Simulation summary

Calculations on cubic perovskite LaScO3 (space group Pm-3m) with LDA yield a mean atomic volume of 12.8 A^3/atom. Experiment gives LaScO3 (Pnma) a volume of 13.31 Å³/atom (diffraction). With r2SCAN+D3(BJ), we obtain for I2MoP2W (space group Pmc2_1, no. 26) (-3% (010) biaxial strain) a DOS near EF (about ±0.4 eV) of 0.559 states/eV per atom, a ΔE vs. the undeformed cell of 25.25 meV atom⁻¹ and a mean in-plane normal stress in the tension-positive convention of -6.036 GPa. Calculations on Cd3In (space group Pm-3m, no. 221) with PBEsol (remark: without LO-TO splitting) yield a highest Γ-point phonon frequency of 123 cm^-1. With PBE, we obtain for VTaC2 (space group R-3m) (+1% biaxial strain in the (10-10) plane) a DOS near EF (about ±0.2 eV) of 0.430 states/eV per atom, a mean Fermi speed of 4.657 10⁵ m/s, a ΔE vs. the undeformed cell of 3.616 meV atom⁻¹ and a mean in-plane normal stress in the tension-positive convention of 6.250 GPa. Calculations on L12 NbRu3 (at p = 10 GPa) with MACE-MPA-0 (machine-learned potential) yield a mean atomic volume of 14.5 A^3/atom. With PW91, we obtain for As3GaIn2 (space group Imm2, no. 44) a computed band gap of 0.00 eV. Calculations on TaHfCN (space group Pmm2) with r2SCAN yield a DOS near EF (about ±0.2 eV) of 0.583 states/eV per atom. With HSE06, we obtain for MoWO6 (space group P4mm) a computed Eg^dir of 1.196 eV.